First-principles data

* trigonal CdSn2Te3 (P-3m1, trigonal), neutral Te-on-Cd antisite (TeCd), 24-atom supercell, referenced to the pure elements: GGA-PBE (remark: doubtful) formation energy 1.21 eV
* tetragonal Si3GeSn2(1 0 0) (I-4m2, tetragonal), hydrogen-terminated film, 8.3 Å thick: HSEsol theoretical electronic band gap 1.49 eV
* tetragonal ordered Mg0.25Cd0.5Zn0.25Te (I-4, tetragonal): MACE-MPA-0 (machine-learned potential) bulk modulus B0 36 GPa
* vacancy-ordered double perovskite Cs2SnCl6(1 1 0) (Fm-3m, cubic), thickness t = 14.6 Å: HSE06@PBE EA 4.13 eV
* orthorhombic HfNbN2 (Pmmn, orthorhombic): optB88-vdW average DOS within approximately ±0.2 eV of the Fermi level 0.300 states/eV per atom
* Cu2Al3 (P-3m1), Pt substituting for Cu, 1 in 12: r²SCAN unit-cell edge length a 4.123 Å, unit-cell parameter c 4.985 Å, average nearest-neighbor distance at the 11-coordinate dopant site 2.642 Å, relative change in volume per atom 1.044 %
* InAl4P5 (R3m), (11-20) surface, 7.8 Å film: GGA-PBE valence band maximum below the vacuum level 5.66 eV
* monoclinic ordered LiTa0.5Nb0.5O3 (C2, monoclinic): GGA-PBE directionally averaged hole effective mass (harmonic mean) 1.594 m_e
* orthorhombic ordered In0.5Ga0.5P (Pmn21, orthorhombic), Si replacing Ga (SiGa), (001)-oriented, in-plane biaxial strain of -2.25%, 1 of 8 sites doped: GGA-PBE unit-cell edge length a 3.953 Å, cell length b 7.944 Å, unit-cell parameter c 5.847 Å, average nearest-neighbor distance at the 4-coordinate dopant site 2.302 Å, relative change in volume per atom -0.013 %
* orthorhombic Ta2NbSi6(0 0 1) (C222, orthorhombic), thickness t = 6.6 Å: r²SCAN E_vac − EF 4.20 eV
* trigonal CoNiTe2 (P-3m1, trigonal): DFT-LDA average DOS within approximately ±0.4 eV of the Fermi level 0.841 states/eV per atom
* WTe2 (Pmn21), sheet, 1 layer: rev-vdW-DF2 E_vac − EF 4.41 eV; vs experimental value: WTe2 (Pmn21): work function 4.9 eV ((001) face, laser ARPES)
* tetragonal AgCuIn4(1 0 0) (I422, tetragonal), thickness t = 10.2 Å: r²SCAN E_vac − EF 4.07 eV
* AlTaO4 (C2/m), (001) surface, 18.6 Å film: r²SCAN theoretical electronic band gap 4.27 eV
* tetragonal Ba2LaCu2TaO8 (P4/mmm, tetragonal): GGA-PBE average DOS within approximately ±0.4 eV of the Fermi level 0.159 states/eV per atom
* cubic AuLiGa(1 1 0) (F-43m, cubic), thickness t = 14.9 Å: r²SCAN average DOS within approximately ±0.2 eV of the Fermi level 0.436 states/eV per atom
* rock-salt NbC(1 1 0) (Fm-3m, cubic), thickness t = 11.0 Å: WC average DOS within approximately ±0.2 eV of the Fermi level 0.384 states/eV per atom
* TaMoN2, (10-10) surface slab, thickness of about 7 Å, with substitution of the outermost N by P: PW91 theoretical electronic band gap 0.00 eV
* zinc-blende BP(1 1 0), thickness t = 9.6 Å: GGA-PBEsol EA 5.17 eV
* trigonal ordered CdSe0.5Te0.5(11-20) (P3m1, trigonal), thickness t = 11.1 Å: GGA-PBE (remark: doubtful: it includes the strain energy of another functional's geometry) specific surface energy 0.16 J/m^2
* tetragonal ordered Hf0.75Ti0.25O2 (I-42m, tetragonal), neutral vacant O site (VO) (4-fold site), simulation box of 24 atoms: r²SCAN theoretical largest gap near EF 2.757 eV, theoretical electronic gap between occupied and empty levels 0.773 eV
* Fe2Co, (010) film, about 8 Å thick ({110} on the underlying cubic axes), with Mn for the outermost Fe: GGA-PBE E_vac − EF 3.86 eV
* trigonal ordered CdSe0.125S0.375Te0.5 (P3m1, trigonal): PET-MAD-S 1.6 (machine-learned potential) modulus of rigidity (Hill average) 12.37 GPa, E_Hill 33.99 GPa, single-crystal elastic constant C11 63.38 GPa, single-crystal elastic constant C12 36.98 GPa, single-crystal elastic constant C13 32.36 GPa, single-crystal elastic constant C33 75.21 GPa
* monoclinic Ba3CdInSb4 (Cm, monoclinic): RPBE ΔEf -0.82 eV/atom